| Compound | Space group | Case | measured | Theory | Remark | Result |
|---|---|---|---|---|---|---|
| C4H4N8O2 | P21/c | +2.4% uniaxial strain along [001] | - | vdW-DF2 | - | computed band gap 2.28 eV |
| orthorhombic SnCa$_2$Ba | #63 | -0.8% biaxial strain in the (001) plane | - | AM05 | - | density of states N(E) averaged over approximately E$_F$ ± 0.2 eV 0.645 states/eV per atom; strain energy 0.784 meV/atom; average in-plane stress (tensile positive) -0.348 GPa |
| trigonal Sr$_4$Au$_4$AsPBi$_2$ | #156 | - | - | r²SCAN | - | unit-cell edge length a 4.662 Å; c lattice constant 17.33 Å; density 8.464 g/cc; mean nearest-neighbor separation 2.920 Å |
| tetragonal GaZnTi$_2$ | #123 | - | - | PET-OMat-S (machine-learned potential) | - | bulk modulus B$_0$ 112 GPa |
| monoclinic MoMgPb$_2$O$_6$ | #12 | - | - | GGA-PBEsol | - | mean bond length between the Pb site and its 12 nearest neighbours 2.814 Å |
| hexagonal NiRh$_3$ | #194 | - | - | r²SCAN-L | doubtful: it includes the strain energy of another functional's geometry | E$_{form}$ 0.06 eV/atom |
| monoclinic C$_6$H$_6$S$_4$ | #4 | - | - | r²SCAN+D3(BJ) | - | E$_{form}$ 0.06 eV/atom |
| FeSnPb | Ima2 | spins alternating (001) planes | - | r²SCAN | - | magnetic moment 0.00 μB per atom |
| orthorhombic PtRu$_3$ | #44 | - | - | HSE | - | computed band gap 0.00 eV |
| orthorhombic Au$_3$AgPd$_2$Cr$_2$ | #69 | - | - | LDA | - | computed band gap 0.00 eV |
| monoclinic NiRh$_2$ | #12 | - | - | r²SCAN | - | E$_{form}$ 0.04 eV/atom |
| beta-gallium(III) selenide | #9 | +1% uniaxial strain along [010] | unstrained Ga2Se3 (Cc): band gap = 2.28 eV (optical absorption edge) | HSE | - | computed E$_g$ (direct) 2.127 eV; strain energy 0.252 meV/atom; uniaxial stress σ (positive in tension) 0.425 GPa |
| RbICl6 | R-3m | - | - | r²SCAN | - | lowest photon energy hν with α ≥ 10 μm⁻¹ 2.325 eV; optical constant n at 589 nm 2.971; optical constant n at 193 nm 0.758; optical constant k at λ = 193 nm 0.000 |
| NiAs-type MgTe | P63/mmc | +1% uniaxial strain along [1-100] | unstrained MgTe (P63mc): volume = 33.00 Å³/atom (diffraction) | SCAN0 | - | V/N 25.9 Å³/atom |
| NiIrCu6 | P4/mmm | +1% biaxial strain in the (001) plane | - | r²SCAN | - | V/N 11.8 Å³/atom |
| Mn4Fe3Ni | P-4m2 | - | - | r²SCAN | doubtful: it includes the strain energy of another functional's geometry | E$_{form}$ 0.41 eV/atom |
| trigonal ordered Al$_{0.5}$Ga$_{0.5}$N | #156 | P3m1 order with 12% unlike pairs | - | GGA-PBEsol | - | E$_{form}$ -1.07 eV/atom |
| monoclinic La$_4$SbP$_2$Te | #10 | - | - | LDA | - | density of states N(E) averaged over approximately E$_F$ ± 0.2 eV 0.302 states/eV per atom |
| ScWN3 | Pmc21 | - | - | WC | doubtful: it includes the strain energy of another functional's geometry | E$_{form}$ -1.22 eV/atom |
| triclinic Si$_6$H$_{16}$O$_4$P$_2$ | #2 | - | - | rVV10 | - | V/N 13.0 Å³/atom |
| InGa3N4 | Pmm2 | - | - | GGA-PBEsol | - | shear sound speed (polycrystalline) 3.716 km/s; Θ$_D$ (elastic) 534.1 K |
| tetragonal SnAg$_3$Pt$_{12}$ | #123 | - | - | TM | - | density of states N(E) averaged over approximately E$_F$ ± 0.4 eV 0.791 states/eV per atom |
| monoclinic VZr$_5$C$_6$ | #12 | -2.25% biaxial strain in the (001) plane, other dimensions held | - | GGA-PBEsol | - | density of states N(E) averaged over approximately E$_F$ ± 0.4 eV 0.271 states/eV per atom; strain energy 24.87 meV/atom; average in-plane stress (tensile positive) -14.72 GPa |
| orthorhombic Cu$_2$SiTe$_3$ | #44 | at 2 GPa | - | WC | - | density of states N(E) averaged over approximately E$_F$ ± 0.2 eV 0.133 states/eV per atom |